| Crystal | Space group | Case | Theory | Remark | Result | experiment |
|---|---|---|---|---|---|---|
| LaTa6Sn6 | P6/mmm | neutral Sn vacancy (site 3 of 3), 26-atom cell | BLYP | - | density of states within about 0.4 eV of the Fermi level 0.479 states/eV per atom | - |
| IrMg₆Pd₂ | P3̄m1, No. 164 | neutral Pd vacancy, 36 atoms per supercell, pure elements as reference | r2SCAN | - | formation energy 2.06 eV | - |
| Rh₂Y₂Zn | C2/c, No. 15 | - | r2SCAN | - | shortest distance between two atoms 2.562 Å | - |
| AgCl₆Rb₂Rh | Fm3̄m, No. 225 | - | PET-OMat-S (machine-learned potential) | - | formation energy -1.31 eV/atom | - |
| Al₄CuPt | C2/m, No. 12 | - | PET-OMAD-S (machine-learned potential) | - | lowest optical phonon at the zone centre (negative if imaginary) 78.98 cm⁻¹ | - |
| Zr3IrGa5 | P-62m | (10-10) surface, 23.0 Å film | HISS | - | calculated band gap 0.00 eV | - |
| ordered GaSe₀.₃₇₅S₀.₆₂₅ | P3m1, No. 156 | - | HSE06+D3 | - | calculated widest gap near the Fermi level 2.234 eV; calculated gap between filled and empty levels 2.234 eV | - |
| Al₁₆Ni₇Ti₆ | Fm3̄m, No. 225 | Sn-on-Al substitution (12-fold site), site fraction 1/16 | MACE-MPA-0 (machine-learned potential) | - | substitution energy 1.31 eV | - |
| SrSbS2I | P21/m | (010) surface, 10.5 Å film | r2SCAN | - | electron affinity 3.34 eV | - |
| AlPtY₂ | P4/mmm, No. 123 | neutral Al vacancy, simulation box of 32 atoms | r2SCAN | - | mean outward shift of the defect site's first shell of neighbours -0.024 Å; largest shift of a host atom 0.088 Å | - |
| corundum-type O₃V₂ | R3̄c, No. 167 | - | PBEsol | doubtful | volume 9.3 Å³/atom | volume = 9.91 Å³/atom (diffraction) |
| Ga₂O₃ | R3m, No. 160 | - | mBJ | - | calculated widest gap near the Fermi level 4.226 eV; calculated gap between filled and empty levels 4.226 eV | Ga2O3 (C2/m): band gap = 4.8 eV (approximate) |
| HfSeTe | Pm, No. 6 | 2D form, 2 monolayers | r2SCAN+rVV10+SOC | - | density of states within about 0.2 eV of the Fermi level 0.100 states/eV per atom | - |
| Cl₅NiRb₂ | I4mm, No. 107 | - | PBEsol | - | bulk modulus 14 GPa | - |
| InIr₂Ti(1 1 0) surface | P4/mmm, No. 123 | 4.2 Å slab | PBEsol+DMFT | - | calculated band gap 0.00 eV | - |
| CaPb₂ | Pnma, No. 62 | - | HSE06 | - | volume 31.3 Å³/atom | - |
| Br₂NbO | - | In-on-Nb substitution in a sheet, site fraction 1/8 | r2SCAN | - | substitution energy 2.69 eV | - |
| MgS₂TeZn₂(1 0 0) surface | Imm2, No. 44 | 6.0 Å slab | PBEsol | - | surface energy 0.41 J/m2 | - |
| FeIr₂Rh(1 0 0) surface | I4̄m2, No. 119 | 5.6 Å slab | r2SCAN | - | density of states within about 0.2 eV of the Fermi level 1.128 states/eV per atom; spin polarisation near the Fermi level -12.03 %; largest spin moment on one atom 3.369 μB | - |
| GeNiPdSi(1 0 0) surface | Pmn2₁, No. 31 | 10.0 Å slab | PET-OMat-S (machine-learned potential) | - | surface energy 1.19 J/m2 | - |
| MnRh₆Ta | P4/mmm, No. 123 | - | PBEsol | - | density of states within about 0.4 eV of the Fermi level 0.936 states/eV per atom; spin polarisation near the Fermi level 25.24 %; largest spin moment on one atom 3.094 μB | - |
| GeO₈SiZr₂ | I4̄m2, No. 119 | - | PBEsol | - | elastic constant C33 447.0 GPa; elastic constant C44 91.33 GPa; Poisson's ratio (Hill average) 0.310; longitudinal speed of sound in a polycrystal 8.174 km/s; transverse speed of sound in a polycrystal 4.285 km/s; elastic Debye temperature 635.2 K | - |
| ordered Ge₀.₇₅Si₀.₂₅ | P3m1, No. 156 | As-on-Si substitution (site 1 of 4), site fraction 1/12 | PBEsol | doubtful | net spin moment of the cell 0.250 μB; largest spin moment on one atom 0.019 μB | - |
| GeTe₃Ti | - | P-on-Te substitution in a sheet, site fraction 1/24 | HSE06 | doubtful: the cells may be in different spin or electronic states, so their differences needn't come from the stated change | work function 4.47 eV | - |
| Ta4Mo5 | I4/mmm | Zr substituting for Ta, 1 in 12 | LDA | doubtful: it includes the strain energy of another functional's geometry | substitution energy 0.47 eV | - |
| Cl₄OOsTl | - | P-on-O substitution in a sheet, site fraction 1/4 | LDA | - | work function 6.52 eV | - |
| Sr2LiAg3Al2Se8 | P2 | - | r2SCAN | - | density of states within about 0.4 eV of the Fermi level 0.282 states/eV per atom | - |
| InO₄V-V | - | P-on-In substitution, site fraction 1/4 | MGGAC | - | net spin moment of the cell 1.974 μB; largest spin moment on one atom 1.805 μB | - |
| AgCu₃(0 0 1) surface | P4/nmm, No. 129 | 13.7 Å slab | PBEsol | - | density of states within about 0.2 eV of the Fermi level 0.289 states/eV per atom | - |
| SiTaV | P6̄2m, No. 189 | - | MS2 | - | density of states within about 0.4 eV of the Fermi level 0.472 states/eV per atom; spin polarisation near the Fermi level -18.87 %; largest spin moment on one atom 1.242 μB | - |
| O₆UV₂ | P3̄1m, No. 162 | neutral O vacancy, 27 atoms per supercell, pure elements as reference | r2SCAN | doubtful: it includes the strain energy of another functional's geometry | formation energy 4.15 eV | - |
| Mg2V2O7 | C2/m | - | SevenNet-0 (machine-learned potential) | - | shear modulus (Hill average) 34.26 GPa; Young's modulus (Hill average) 91.85 GPa; Poisson's ratio (Hill average) 0.341; longitudinal speed of sound in a polycrystal 6.716 km/s; transverse speed of sound in a polycrystal 3.302 km/s; elastic Debye temperature 474.3 K | - |